Simulation summary

Q: What does HSE03 give for Ti2VC2Si (P3m1)?
A: The near-Fermi-level density of states (DOS, window half-width ≈ 0.4 eV) is 0.270 states/eV per atom.

Task: estimate the r²SCAN result for ZrTi5C6 (P4/mmm).
Answer: near-Fermi-level density of states (DOS, window half-width ≈ 0.4 eV) 0.144 states/eV per atom

Q: What does r²SCAN give for Y3Lu3Ru4In2 (I4/mmm)?
A: The near-Fermi-level density of states (DOS, window half-width ≈ 0.4 eV) is 0.470 states/eV per atom, the frequency of the highest optical mode at Γ in the computed cell is 198.7 1/cm and the mixing energy relative to Y3Ru2In and Lu3Ru2In in the P4/mmm structure is 6.378 meV per atom.

Experiment gives Sr2LaFe3O9 (P-3c1) an ordered moment of 2.53 μB (for Fe, 5 K, neutron powder diffraction).
Q: What does PBEsol give for Sr2LaFe3O9 (P-3m1)?
A: The near-Fermi-level density of states (DOS, window half-width ≈ 0.4 eV) is 0.319 states/eV per atom, the spin polarization ratio near the Fermi energy is -50.21 % and the maximum site-projected spin moment is 2.610 Bohr magnetons.

Q: What does r²SCAN give for ordered MgZn2Sb0.5As1.5 (Cm)?
A: The near-Fermi-level density of states (DOS, window half-width ≈ 0.4 eV) is 0.058 states/eV per atom.

Task: estimate the SOGGA result for SnPb5C2 (I-4).
Answer: near-Fermi-level density of states (DOS, window half-width ≈ 0.4 eV) 0.306 states/eV per atom

Q: What does r²SCAN give for W3Pt6CoCu2 (Cmmm)?
A: The near-Fermi-level density of states (DOS, window half-width ≈ 0.4 eV) is 0.508 states/eV per atom, the spin polarization ratio near the Fermi energy is -11.47 %, the frequency of the highest optical mode at Γ in the computed cell is 231.3 1/cm, the maximum site-projected spin moment is 2.135 Bohr magnetons and the mixing energy relative to WPt2Cu and WPt2Co in the P4/mmm structure is -2.802 meV per atom.

Task: estimate the v2-sregTM result for L12 CrNi3.
Answer: near-Fermi-level density of states (DOS, window half-width ≈ 0.4 eV) 1.199 states/eV per atom, spin polarization ratio near the Fermi energy 55.20 % and maximum site-projected spin moment 2.345 Bohr magnetons

Q: What does GAM give for IrGe2 (Pnnm)?
A: The near-Fermi-level density of states (DOS, window half-width ≈ 0.4 eV) is 0.412 states/eV per atom.

Q: What does HISS give for Nb2Ni4Al3Ge3 (I4/mmm) (10 GPa)?
A: The near-Fermi-level density of states (DOS, window half-width ≈ 0.4 eV) is 0.183 states/eV per atom.

Q: What does r²SCAN give for La2Sc4InGa5 (I4/mmm)?
A: The near-Fermi-level density of states (DOS, window half-width ≈ 0.4 eV) is 0.543 states/eV per atom, the frequency of the highest optical mode at Γ in the computed cell is 246.0 1/cm and the mixing energy relative to LaSc2In3 and LaSc2Ga3 in the P4/mmm structure is 14.02 meV per atom.

Task: estimate the vdW-DF2 result for ZrMo4VN6 (R3).
Answer: near-Fermi-level density of states (DOS, window half-width ≈ 0.4 eV) 0.713 states/eV per atom

Task: estimate the r2SCAN+SOC result for TiIrPt2 (P4/mmm).
Answer: near-Fermi-level density of states (DOS, window half-width ≈ 0.4 eV) 0.495 states/eV per atom

Task: estimate the LDA result for PtRh4Au4 (I4/mmm) (remark: doubtful).
Answer: near-Fermi-level density of states (DOS, window half-width ≈ 0.4 eV) 1.465 states/eV per atom

Q: What does HSE06 give for V2TaWGe8 (P-1)?
A: The near-Fermi-level density of states (DOS, window half-width ≈ 0.4 eV) is 0.273 states/eV per atom, the frequency of the highest optical mode at Γ in the computed cell is 279.7 1/cm and the mixing energy relative to VTaGe4 and VWGe4 in the C2/m structure is -0.032 meV per atom.

Q: What does LDA give for AgRh3Cu6 (Pm)?
A: The near-Fermi-level density of states (DOS, window half-width ≈ 0.4 eV) is 0.757 states/eV per atom.

Task: estimate the LDA result for MoWIrNi (Fmmm).
Answer: near-Fermi-level density of states (DOS, window half-width ≈ 0.4 eV) 0.739 states/eV per atom

Q: What does HSE06 give for ordered Ba0.5Sr0.5Au2 (C2/m)?
A: The near-Fermi-level density of states (DOS, window half-width ≈ 0.4 eV) is 0.310 states/eV per atom.

Q: What does rev-vdW-DF2 give for Mg4Au4GaHg3 (P-43m) (remark: doubtful)?
A: The near-Fermi-level density of states (DOS, window half-width ≈ 0.4 eV) is 0.419 states/eV per atom.

Task: estimate the PBEsol+SOC result for WO2 (Fm-3m).
Answer: near-Fermi-level density of states (DOS, window half-width ≈ 0.4 eV) 1.197 states/eV per atom

Task: estimate the r²SCAN result for W2O3 (R-3c).
Answer: near-Fermi-level density of states (DOS, window half-width ≈ 0.4 eV) 0.099 states/eV per atom and frequency of the highest optical mode at Γ in the computed cell 727.0 1/cm

Q: What does HSE06 give for Au3Ag (Fmmm)?
A: The near-Fermi-level density of states (DOS, window half-width ≈ 0.4 eV) is 0.247 states/eV per atom.

Q: What does SCAN+rVV10 give for Ge2Si5C (Amm2)?
A: The near-Fermi-level density of states (DOS, window half-width ≈ 0.4 eV) is 0.072 states/eV per atom.

Q: What does HSE06 give for TiCo5S6 (P-31m)?
A: The near-Fermi-level density of states (DOS, window half-width ≈ 0.4 eV) is 0.525 states/eV per atom and the frequency of the highest optical mode at Γ in the computed cell is 403.3 1/cm.